How well do first-principles methods describe K14ZnGe16 (Pmn21)?

Volume. Calculations give 32.31 Å³/atom with r2SCAN. In the lab it is 31.89 Å³/atom (150 K, diffraction).